Task: estimate the the RPA on the bulk modulus (on r2SCAN's orbitals) result for Sr$_3$Sc$_4$O$_9$ in R3.
Answer: bulk modulus by the RPA 139 GPa

Q: What does r2SCAN+U give for Li4Fe3AlO8 in P-4m2?
A: The energy of formation is -2.21 eV/atom.

Q: What does r²SCAN give for RbNiAs in C2/m?
A: The shear modulus is 13 GPa and the Young's modulus is 32 GPa.

Task: estimate the r2SCAN+rVV10 result for SbAsTe3 in C2/m.
Answer: net moment 0.00 μB/atom

Q: What does r2SCAN+U+rVV10 give for CuAs$_2$O$_6$ in C2/m?
A: The density is 5.83 g/cm³ and the energy above competing phases is -39 meV/atom.

Q: What does r²SCAN give for LaCo$_2$AsN in Cmcm?
A: The volume is 14.6 Å³/atom.

Q: What does derived from G0W0 from HSE06 give for ordered Cd$_{0.8}$Zn$_{0.2}$S in R3m?
A: The widening of HSE06's gap by G0W0 is 0.49 eV.

Task: estimate the r²SCAN result for Fe$_{12}$As$_5$ in R32.
Answer: density 7.84 g/cm³, energy above competing phases 72 meV/atom, cohesive energy 4.13 eV/atom and states at Fermi level 0.45 per eV per atom

Q: What does r²SCAN give for the Hf$_5$Ge$_3$(10$\bar{1}$0) surface in P6$_3$/mcm?
A: The work function is 4.39 eV.

Q: What does r²SCAN give for the (001) surface of CsAg3Se2 in C2/m?
A: The surface energy is 0.26 J/m2.

Q: What does HSE06 give for Mg6TiO8 in Fm-3m?
A: The calculated least direct gap is 5.59 eV, the density is 3.57 g/cm³ and the energy above competing phases is 29 meV/atom.

Task: estimate the r²SCAN result for CaMnSe$_2$ in P3m1.
Answer: volume 26.2 Å³/atom

Q: What does r2SCAN+rVV10 give for the (010) surface of SiTe2 in Ibam?
A: The surface energy is 0.16 J/m2.

Q: What does r²SCAN give for Pd$_4$CuHg$_3$ in P4/mmm?
A: The shear modulus is 41 GPa and the Young's modulus is 112 GPa.

Q: What does r²SCAN give for Sr$_2$LaIrO$_6$ in R$\bar{3}$?
A: The shear modulus is 40 GPa and the Young's modulus is 108 GPa.

Q: What does r²SCAN give for AcTaO$_4$ in Cmc2$_1$?
A: The bulk modulus is 147 GPa.

Task: estimate the r²SCAN result for the (10-10) surface of GaAlN2 in P3m1.
Answer: surface energy 2.12 J/m2

Task: estimate the r2SCAN+U result for MgO.
Answer: volume 9.3 Å³/atom
As measured, it has a volume of 9.34 Å³/atom (diffraction).

Task: estimate the r²SCAN result for ZnBeO2 in I-42d.
Answer: net moment 0.00 μB/atom

Task: estimate the r2SCAN+rVV10 result for Li2Mo3S4 in P1.
Answer: calculated band gap 1.55 eV

Task: estimate the r²SCAN result for FeVO$_4$-II.
Answer: largest atomic moment 3.86 μB, magnetisation 0.00 T and lead of parallel spins over the best other order -46 meV per magnetic atom
In experiments on FeVO4 (P-1), the ordered moment is 4.51 μB (for Fe, the largest of three sites, along the ellipse's major axis, at 2 K, by neutron diffraction).

Task: estimate the the RPA on formation and cohesion (on r2SCAN's orbitals) result for ordered Zr$_{0.75}$Ti$_{0.25}$N in R$\bar{3}$m.
Answer: cohesive energy by the RPA 6.99 eV per atom

Task: estimate the r²SCAN result for the (001) surface of HoTiGe in P4/nmm.
Answer: work function 2.79 eV

Task: estimate the the RPA on a reaction (on r2SCAN's orbitals) result for Rh$_2$Zn$_5$ in R$\bar{3}$m.
Answer: energy to give off solid Zn by the RPA 0.02 eV per Zn atom

Q: What does r²SCAN give for the (0001) surface of Li2Sn(OH)6 in P-31m?
A: The surface energy is 0.16 J/m2.

Q: What does r²SCAN give for AgAsSe in Pnma?
A: The bulk modulus is 48 GPa.

Task: estimate the r²SCAN result for NbRh$_5$ in Cmmm.
Answer: bulk modulus 270 GPa

Task: estimate the r2SCAN+rVV10 result for the (1-21) surface of PdSe4S2I2 in P-1.
Answer: surface energy 0.28 J/m2

Task: estimate the HSEsol result for Cu2MgSiSeS3 in Cm.
Answer: calculated least direct gap 2.71 eV, calculated band gap with spin-orbit coupling 2.71 eV, density 3.86 g/cm³ and energy above competing phases 6 meV/atom

Task: estimate the r2SCAN+U result for LiVOF$_3$ in P2$_1$ (remark: the magnetic order is undecided).
Answer: largest atomic moment 0.76 μB, magnetisation 0.17 T and lead of parallel spins over the best other order 0.0 meV per magnetic atom

Task: estimate the HSE06 result for kotoite-type Cd$_3$(BO$_3$)$_2$.
Answer: calculated least direct gap 3.23 eV and calculated band gap with spin-orbit coupling 3.23 eV

Task: estimate the r2SCAN+D4 result for CS$_2$O$_3$F$_2$ in P3$_1$21.
Answer: bulk modulus 15 GPa